nickel disilicide [Fm-3m, #225], shear strain of +4.5% between the [001] and [110] directions by GFN1-xTB (tight binding) (remark: without LO-TO splitting) -> highest zone-center phonon 209 cm⁻¹
dolomite CaMgC2O6 [R-3] by PBEsol (remark: without LO-TO splitting) -> highest zone-center phonon 1441 cm⁻¹; vs observed: highest zone-centre phonon = 1441 cm⁻¹ (295 K, Raman)
InScN2 [I-42d, #122] by PET-OMAD-S (machine-learned potential) (remark: without LO-TO splitting) -> highest zone-center phonon 599 cm⁻¹
TaHfC [P3m1, #156] by r2SCAN (remark: without LO-TO splitting) -> highest zone-center phonon 597 cm⁻¹